Calculated properties

Zn$_{5}$Ir$_{6}$Al in Immm by vdW-DF => calculated band-gap energy 0.0 eV
CH$_{3}$Cl in Cmc2$_{1}$ by revTPSS => electron effective mass 0.89 m_e
SnInO$_{4}$ in I$\bar{4}$m2, -3.6% equibiaxial strain in (110) by PET-OMat-S (machine-learned potential) => strain energy 11.22 meV/atom, half-trace of the in-plane stress tensor (compression negative) -3.191 GPa
Sc3Ag3Te2Se4 in C2/m, +1.12% shear strain between [001] and [010] by r2SCAN meta-GGA => strain energy 0.110 meV/atom, τ$_{shear}$ 0.135 GPa
silver selenide in Pn$\bar{3}$m by HSE06 hybrid DFT => calculated minimum direct energy gap 2.419 eV [experiment: Ag2Se (P212121): band gap = 0.08 eV (293 K)]
lithium in I4/mmm by DFT (PBEsol) => incompressibility 14 GPa [experiment: Li (Im-3m): bulk modulus = 12 GPa (298 K)]
PbLiSeF in P4/nmm by HSE06 hybrid DFT => volume per atom 19 A^3/atom
Pb$_{2}$MgSnTe$_{4}$ in R3m by DFT (PBEsol) => directionally averaged hole effective mass (harmonic mean) 0.121 m_e
AgMnTe$_{2}$ in R3m by DFT (PBEsol) (remark: not the ground state) => magnetic moment per atom 1.0 Bohr magnetons per atom
digallium pentatelluride in Cmc2$_{1}$, uniaxial strain ε = -0.8% along [100] by r2SCAN+D3(BJ) => strain energy 0.455 meV/atom, uniaxial stress (tension positive) -0.500 GPa
Ag$_{2}$F$_{3}$ in R$\bar{3}$c, initial space group R$\bar{3}$ by HISS (remark: doubtful: the run may have ended in a false, metastable or unconverged electronic or spin state) => calculated band-gap energy 0.0 eV
C6H8Cl2N2Pd in P2/c by rVV10 => directionally averaged hole effective mass (harmonic mean) 1.136 m_e
Hf$_{5}$Fe$_{4}$Au in P4/mmm by DFT (PBEsol) => volume per atom 16 A^3/atom
MnGe$_{3}$S$_{2}$Te$_{2}$ in R$\bar{3}$m by PET-OMat-S (machine-learned potential) => formation enthalpy -0.2 eV atom⁻¹
Ag$_{2}$Cu$_{3}$CoSn$_{2}$ in Pm by r2SCAN meta-GGA => cell parameter a 4.656 Å, b lattice parameter 4.412 Å, unit-cell edge length c 5.977 Å, crystallographic density D$_{x}$ 9.504 g/cm^3, mean nearest-neighbor separation 2.645 Å, conventional-cell β 90.69 °
Sn$_{8}$S$_{4}$SeTe$_{3}$ in C2/m, uniaxial strain ε = -2% along [001] by GAM => volume per atom 31 A^3/atom
Fr$_{2}$TiH$_{6}$ in P$\bar{3}$m1, using the Fr$_{2}$HfH$_{6}$ cell parameters by DFT-LDA => calculated band-gap energy 0.9 eV
MgV$_{2}$ZrO$_{6}$ in R3, (10$\bar{1}$0)-layered antiferromagnetic order by HSE12 => calculated band-gap energy 3.7 eV
LiCa$_{2}$RuO$_{6}$ in I4/m, +1.6% uniaxial deformation along [110], cell otherwise fixed by r2SCAN meta-GGA => mean nearest-neighbor separation 1.994 Å, min. Ca–1NN distance 2.405 Å, longest Ca–neighbour distance in the first coordination sphere 2.660 Å
VNiGa in P6$_{3}$/mmc by r2SCAN+rVV10 => density of states N(E) averaged over approximately E$_{F}$ ± 0.2 eV 0.934 states/eV per atom
In$_{2}$Al$_{4}$As$_{5}$P in P3m1 by SevenNet-l3i5 (machine-learned potential) => G$_{Hill}$ 28.77 GPa, polycrystalline Young's modulus (Hill) 74.22 GPa, elastic stiffness constant C$_{11}$ 100.6 GPa, elastic stiffness constant C$_{12}$ 41.43 GPa, elastic stiffness constant C$_{13}$ 34.16 GPa, elastic stiffness constant C$_{33}$ 108.9 GPa
Zr3Ti2Si3 in Cmcm, +0.5% biaxial strain in the (100) plane by DFT (PBEsol) => volume per atom 18 A^3/atom
Ag$_{2}$ZnGeTe$_{4}$ in I$\bar{4}$2m by PET-OMAD-S (machine-learned potential) => volume per atom 30 A^3/atom
Ti in Pm-3n by DFT-LDA => density of states N(E) averaged over approximately E$_{F}$ ± 0.2 eV 2.841 states/eV per atom, maximum local spin moment 0.000 μ_B
CaPb$_{4}$S$_{5}$ in I4/m by TM => formation enthalpy -0.9 eV atom⁻¹
Pb$_{2}$SiTeSe$_{3}$ in P2$_{1}$/m, using the Ba$_{2}$SiTeSe$_{3}$ cell parameters by DFT (PBEsol) (remark: doubtful) => directionally averaged hole effective mass (harmonic mean) 0.969 m_e
Nb$_{5}$WMo$_{4}$ in P4/mmm by vdW-DF => volume per atom 17 A^3/atom
CuCl2 in P21/c by MN15 => maximum local spin moment 0.587 μ_B [experiment: CuCl2 (C2/m): ordered moment = 0.5 μB (for Cu, at 2 K, by neutron diffraction, on a powder)]
MgHg$_{2}$S$_{3}$ in Cc, uniaxial strain ε = +2.4% along [010] by r2SCAN meta-GGA => calculated band-gap energy 1.0 eV
LaRuN$_{2}$ in P3$_{1}$21 by rSCAN => density of states N(E) averaged over approximately E$_{F}$ ± 0.4 eV 0.591 states/eV per atom
KVO2 in C2/m by r2SCAN meta-GGA => density of states N(E) averaged over approximately E$_{F}$ ± 0.4 eV 0.453 states/eV per atom, maximum local spin moment 1.755 μ_B
TaAu$_{3}$ in P$\bar{6}$m2 by DFT-LDA => formation enthalpy 0.0 eV atom⁻¹